NbO6Pb2Ta (P4/mmm)
functional: GGA-PBEsol
volume: 13.2 Å³/atom

D022 Al3Mo, +0.8% strain applied along the [110] axis
functional: r²SCAN
volume: 15.0 Å³/atom
experimental value: unstrained Al3Mo (Cm): volume = 15.11 Å³/atom (diffraction)

fluorite-type CoSi2, under 2 GPa
functional: r²SCAN
lattice constant a: 5.296 Å
density: 5.146 g/cm³
mean distance to the nearest neighbour: 2.293 Å
shortest distance from Co to its first shell of neighbours: 2.293 Å
longest distance from Co to its first shell of neighbours: 2.293 Å
change in volume: -0.970 %
experimental value: CoSi2 (C1, Fm-3m) at ambient pressure: density = 4.98 g/cm³; CoSi2 (fluorite, Fm-3m) at ambient pressure: a = 5.36 Å (298 K)

MnPtSb (F-43m)
functional: GGA-PBE
formation energy: -0.37 eV/atom